First-principles data

1. Cl1 Cs1 F1 Rb1 (P4mm), under uniaxial strain of +1.5% in the [110] direction, other dimensions fixed: DFT (LDA) computed direct gap Eg,dir 4.446 eV
2. PbSnO3 (Amm2), -3% uniaxial strain along [001]: HSE03 computed direct gap Eg,dir 3.334 eV [expt.: unstrained PbSnO3 (Fd-3m): band gap 2.8 eV (powder, UV-vis diffuse reflectance)]
3. ordered Al₀.₅Ga₀.₅Sb (P4̄m2): DFT-PBEsol computed direct gap Eg,dir 0.511 eV
4. InGa7Se8 (P3m1): HSE06@PBE computed direct gap Eg,dir 1.305 eV
5. ordered K₀.₅Li₀.₅TaO₃ (R3): HSE06@PBE computed direct gap Eg,dir 4.515 eV
6. orthorhombic CaHfO3 (Pnma): HSE06@PBE computed direct gap Eg,dir 6.468 eV
7. Ga1 N3 Sc2 (P3̄m1): LDA (VWN) computed direct gap Eg,dir 1.910 eV
8. ordered Ga₀.₁₂₅Al₀.₈₇₅N (P4/mmm): HSE06@PBE computed direct gap Eg,dir 4.599 eV
9. C1 Ga2 S1 (R3m), -2% [0001] uniaxial strain: HSE06@PBE computed direct gap Eg,dir 2.109 eV
10. ordered Ga₀.₈₇₅Al₀.₁₂₅N (Cm), -1% [010] uniaxial strain: HSE06@PBE computed direct gap Eg,dir 3.204 eV
11. O2 Si1 (Cc), under uniaxial strain of +3% in the [010] direction, other dimensions fixed: DFT-PBE computed direct gap Eg,dir 5.462 eV [expt.: unstrained O2 Si1 (P42/mnm): optical gap 8.75 eV (single crystal, 290 K, optical absorption threshold)]
12. Ge1 Si2 (C2/c), -3.6% biaxial (001) strain at constant perpendicular cell length: GFN1-xTB (tight binding) (remark: doubtful: the gap is so narrow that the bands may be crossed or inverted) computed direct gap Eg,dir 0.431 eV
13. K4 P2 Zn1 (R3̄m), shear strain of +4.5% between the [0001] and [11̄00] directions: DFT-PBEsol computed direct gap Eg,dir 1.005 eV
14. GaS (R3m): r2SCAN+D3(BJ) computed direct gap Eg,dir 2.237 eV [expt.: GaS (hexagonal, P63/mmc): smallest direct gap 3.05 eV]
15. Al2 Bi1 Lu1 O6 (Fm3̄m), pressurized to 9 GPa: PBE+D3(BJ) computed direct gap Eg,dir 2.748 eV
16. Al2 As4 In1 Sc1 (P3m1), biaxially strained by +1.5% in the (0001) plane: DFT-HSE06 computed direct gap Eg,dir 1.659 eV